sodium lithium zirconium selenide Na2Li2ZrSe4 [No. 12] | HSE06 | calculated E_g (direct): 1.66 eV | calculated band gap including spin-orbit coupling: 1.54 eV
Rb2MnGeI6 [No. 1] | r2SCAN+U+rVV10 | calculated E_g (direct): 2.82 eV | calculated band gap including spin-orbit coupling: 2.54 eV
LiGe2MoO6 [No. 15] | r2SCAN+U | calculated E_g (direct): 2.71 eV
ZrTe2S6 [No. 12] | HSE06 | calculated E_g (direct): 1.53 eV | calculated band gap including spin-orbit coupling: 1.36 eV | calculated E_g^dir (with SOC): 1.39 eV
Fr2SbF8 [No. 12] | HSE06 | calculated E_g (direct): 4.22 eV | calculated band gap including spin-orbit coupling: 4.20 eV
Ca2EuSbO6 [No. 7] | HSE06 | calculated E_g (direct): 3.19 eV
barium platinum phosphide BaPt4P6 [No. 15] | HSE06 | calculated E_g (direct): 1.14 eV | calculated band gap including spin-orbit coupling: 1.04 eV | calculated E_g^dir (with SOC): 1.18 eV
MgO [Ibam] | HSE06 | calculated E_g (direct): 4.75 eV | calculated band gap including spin-orbit coupling: 4.75 eV [experiment: MgO (Fm-3m): band gap = 7.8 eV; MgO (magnesia, Fm-3m): band gap = 7.8 eV]
Na2ScNpS4 [P2/m] | HSE06 | calculated E_g (direct): 1.06 eV
NaYSiS4 [No. 4] | HSE06 | calculated E_g (direct): 3.83 eV | calculated band gap including spin-orbit coupling: 3.75 eV
KNi(SeO4)2 [P-1] | HSE06 | calculated E_g (direct): 2.31 eV
γ-cesium tetrafluoroaluminate | r2SCAN | calculated E_g (direct): 7.53 eV
barium yttrium copper telluride BaYCuTe3 [No. 11] | HSE06 | calculated E_g (direct): 1.03 eV | calculated band gap including spin-orbit coupling: 0.87 eV | calculated E_g^dir (with SOC): 0.87 eV
NH4V(HPO3)2 [Cmc21] | HSE06 | calculated E_g (direct): 3.29 eV
lead metagermanate [No. 148] | r2SCAN | calculated E_g (direct): 3.37 eV | calculated band gap including spin-orbit coupling: 3.06 eV [experiment: PbGeO3 (phase not stated): optical gap = 3.94 eV (powder, nanostructure, flower-like microstructures of nanorods 100-300 nm wide, optical absorption edge)]
lithium lanthanum neptunium oxide Li2LaNpO6 [No. 148] | HSE06 | calculated E_g (direct): 3.20 eV | calculated band gap including spin-orbit coupling: 2.80 eV | calculated E_g^dir (with SOC): 2.85 eV
AgMoTeO6 [P-31c] | HSE06 | calculated E_g (direct): 1.71 eV
magnesium gallium bromide MgGa2Br8 [No. 12] | HSE06 | calculated E_g (direct): 4.26 eV | calculated band gap including spin-orbit coupling: 4.10 eV | calculated E_g^dir (with SOC): 4.10 eV
C12H10CoN6O6 [No. 14] | HSE06 | calculated E_g (direct): 3.81 eV
ordered Sn0.5Ge0.5Se [No. 11] | r2SCAN+rVV10 | calculated E_g (direct): 1.05 eV | calculated band gap including spin-orbit coupling: 0.79 eV
lead tantalum vanadium oxide PbTa2V2O11 [No. 166] | GW (G₀W₀@r2SCAN) | calculated E_g (direct): 4.56 eV | renormalisation factor Z at the valence-band maximum: 0.74 | QP weight at the CBM: 0.77 | calculated band gap including spin-orbit coupling: 4.45 eV | calculated E_g^dir (with SOC): 4.46 eV [experiment: PbTa2V2O11 (Cm): band gap = 2.24 eV (powder, UV-vis diffuse reflectance)]
lithium yttrium zinc phosphide LiYZnP2 [No. 156] | r2SCAN | calculated E_g (direct): 1.76 eV
lithium europium lutetium selenide LiEuLuSe3 [No. 12] | HSE06 | calculated E_g (direct): 1.18 eV
Th3PN3 [No. 148] | HSE06 | calculated E_g (direct): 1.25 eV | calculated band gap including spin-orbit coupling: 1.13 eV | calculated E_g^dir (with SOC): 1.22 eV